Calculated properties

With DFT (r2SCAN), we obtain for BaB2Se6 [Cmce, #64] an electronic permittivity by r2SCAN of 5.66.
With r²SCANh, we obtain for NiTa3S6 [P6322] an energy of formation of -1.22 eV/atom.
With DFT (r2SCAN), we obtain for manganese osmium oxide (MnOs2O6) [P321, #150] a net moment of 0.11 μB/atom.
With DFT (r2SCAN), we obtain for sodium peroxide [P6_3/mmc, #194] a volume of 12.2 Å³/atom. In the lab, Na2O2 (P-62m) shows a volume of 12.40 Å³/atom (diffraction).
With the free ion's multiplets, we obtain for Sr2EuTaO6 [R-3] a free f ion's effective moment at 300 K of 3.1 μB.
With DFT-PBE, we obtain for intermetallic UGa2 [P6/mmm, #191] a volume of 20.8 Å³/atom. When it is measured, the volume is 20.52 Å³/atom (diffraction).
Calculations on manganese tin antimonide (Mn4SnSb3) [P6_3/mmc, #194] with DFT (r2SCAN) yield a net moment of 1.80 μB/atom.
Calculations on MnTe [P-3m1] with DFT (r2SCAN) yield a largest atomic moment of 4.29 μB, a magnetisation of 0.00 T and a lead of parallel spins over the best other order of -228 meV per magnetic atom. Experiment gives MnTe (NiAs type, P63/mmc) an ordered moment of 5 μB (for Mn).